Compound; Symmetry; System; Method; Remark; Calculated energy gap [eV]; measured
LaPdSb₂; -; (100)-cut slab, thickness ~9 Å, Bi replacing the outermost Sb atoms; HSE06 hybrid DFT; -; 0.0; -
monoclinic InAlTe₃; Cc; (010) surface plane, 19.3 Å thin film; HSE06 hybrid DFT; -; 1.5; -
rhombohedral AgAsO₃; R3̄; (112̄0) surface plane, 9.8 Å thin film; DFT-LDA; -; 0.8; -
orthorhombic K₂VCl₃F; Immm; (010) surface plane, 4.9 Å thin film; HSE12s; not the ground state; 3.8; -
Ga3Al2P4Sb; R3m; (11-20) surface, 7.9 Å film; DFT (PBEsol); -; 0.9; -
WPd5Cu4; P4/mmm; -; r2SCAN+SOC; -; 0.0; -
rhombohedral Mg₄AuZn₃; R3̄m; -; HSE06 hybrid DFT; -; 0.0; -
orthorhombic zirconium titanate (ZrTiO₄); Pmn2₁; -; DD-RSH-CAM; -; 5.5; ZrTiO4 (alloy, Pbcn): band gap 3.65 eV (diffuse reflectance at room temperature)
MgAl₂B₆; -; (101̄0)-cut slab, ~14 Å slab cut parallel to {11-20} of the hexagonal parent structure, with Ga occupying the outermost Al sites; DFT-LDA; -; 0.0; -
hexagonal Ta₄ZnGaC₂; P6̄m2; (112̄0) surface plane, 6.2 Å thin film; HISS+SOC; -; 0.0; -
rhombohedral CoO₈Cl₂; R3̄; -; HISS; -; 6.5; -
CdZnS2; Pmc21; (010) surface, 20.6 Å film; r2SCAN meta-GGA; -; 2.1; -
tetragonal ScFe₄Si₂; P4₂/mnm; (001) surface plane, 7.4 Å thin film; HSE06 hybrid DFT; -; 0.0; -
orthorhombic Mn₅Fe₂Ni₃; Cmmm; -; HSE06 hybrid DFT; -; 0.0; -
protactinium tetrachloride (PaCl₄); -; (001)-cut slab, thickness ~8 Å, I replacing the outermost Cl atoms; HISS; -; 2.9; -
rhombohedral TiIr₂RhAl₄; R3̄m; (112̄0) surface plane, 8.5 Å thin film; HSE06 hybrid DFT; not the ground state; 0.0; -
elpasolite Rb₂NaCrF₆; -; (110) surface plane, 8.9 Å thin film; DFT (PBEsol); -; 1.6; -
La2Ta4Si3GeC2; I4mm; -; r2SCAN meta-GGA; -; 0.0; -
orthorhombic Mg₂Au₃Ag₃; Immm; -; mBEEF; -; 0.0; -
monoclinic Cu₂HfS₃; P2₁/m; (010) surface plane, 3.6 Å thin film; r2SCAN+D3(BJ); -; 1.3; -
tetragonal Y₅Pd₄In; P4/mmm; -; rMS-RPBEl; -; 0.0; -
Fe₄Co₃; -; (001)-cut slab, t_film ≈ 10 Å, surface ∥ parent {100}_cubic; HSE06 hybrid DFT; -; 0.0; -
Cu2GeSe3; Cc; -; HSE12s; -; 0.9; band gap 0.81 eV (300 K, optical absorption edge)
AgCu2Al2; P4/mbm; (101) surface, 10.3 Å film; HISS; -; 0.0; -